Simulation summary

crystal; space group; system; lab value; functional; remark; result
ZnGa2SnO6; R3; +3% [11-20] uniaxial strain; -; HSE06; -; "calculated E_g (direct) 3.634 eV; E_strain 6.822 meV/atom; σ_uniaxial (tensile > 0) 7.125 GPa"
BiCrCl6; C2; parallel spin alignment; -; rVV10; -; net magnetization 0.38 μB/atom
Pt5PbP; P4/mmm; -; -; HSE06; -; electronic DOS in a window of about ±0.2 eV centered on the Fermi energy 0.249 states/eV per atom
C10H8As3O6V; C2; -; -; HSE06+D3; doubtful: it relaxed to a cell whose proportions differ from the given one's by over 8%; calculated E_g (direct) 2.966 eV
Cd4HgO5; I4/m; -; -; r2SCAN; -; electronic DOS in a window of about ±0.2 eV centered on the Fermi energy 0.135 states/eV per atom
K3Ag2AuAs2; C2/m; +1.2% equibiaxial strain in (001); -; r2SCAN; -; "lattice parameter a 10.68 Å; b 6.006 Å; c 7.944 Å; mass per unit volume 5.044 g/cm3; mean nearest-neighbour (NN) spacing 2.883 Å; minimum first-shell distance around As 2.515 Å"
CoPtAgCu; Pmm2; -; -; HSE06; -; atomic volume 14.6 Å^3/atom
Ag4Zn2TiGeTe8; C2; -; -; LDA+U; -; calculated energy gap 0.44 eV
MgCd6S3Se4; R3m; -; -; PBEsol; -; formation energy from the elements -0.61 eV/atom
LiZn2ScO4; I-42m; -; -; r2SCAN; -; calculated energy gap 3.12 eV
SbAlBr6; C2/m; -; -; rev-vdW-DF2; -; effective mass of electrons 1.74 m_0
TaCo7; Fm-3m; -; -; LDA; -; calculated energy gap 0.00 eV
MnCr2GeSe6; R3; -; -; r2SCAN; -; atomic volume 21.0 Å^3/atom
Rb3TaCO8; Cm; -; -; PET-MAD-S 1.6 (machine-learned potential); without LO-TO splitting; top zone-centre optical mode 1583 cm^-1
YGaO3; P4mm; -; -; r2SCAN+D3(BJ); -; calculated E_g (direct) 4.209 eV
LaPdSb; P63/mmc; -; -; PET-MAD-S 1.6 (machine-learned potential); -; formation energy from the elements -1.24 eV/atom
In2TiF6; P-3m1; +1.6% [1-100] uniaxial strain; -; r2SCAN; -; "E_strain -0.160 meV/atom; σ_uniaxial (tensile > 0) -0.180 GPa"
TiFe2Si3; Cmmm; -; -; PET-OMat-S (machine-learned potential); -; atomic volume 14.0 Å^3/atom
lead(II) oxide (PbO); Fm-3m; -; PbO (P4/nmm): volume = 19.67 Å³/atom (182 K, diffraction); N12; -; atomic volume 17.5 Å^3/atom
MnFe3; Pmmn; -; -; PBEsol; -; "lattice parameter a 3.855 Å; b 4.876 Å; c 4.216 Å; mass per unit volume 9.326 g/cm3; mean nearest-neighbour (NN) spacing 2.385 Å"
C24H12Br6; P-1; -; -; rVV10; -; calculated energy gap 1.21 eV
C12H12N2Te2; P-1; -; -; HSE06+D3; -; calculated E_g (direct) 2.273 eV
ZnPb4SeTe4; Imm2; -; -; PBEsol; doubtful: the gap is so narrow that the bands may be inverted; effective mass of electrons 0.54 m_0
Sc4PtAg3; P4/mmm; -; -; PBEsol; -; "electronic DOS in a window of about ±0.2 eV centered on the Fermi energy 0.813 states/eV per atom; arithmetic mean of the Voigt and Reuss shear moduli 34.40 GPa; Young's modulus (Voigt–Reuss–Hill average) 92.90 GPa; C11 133.8 GPa; C12 91.87 GPa; C13 88.75 GPa"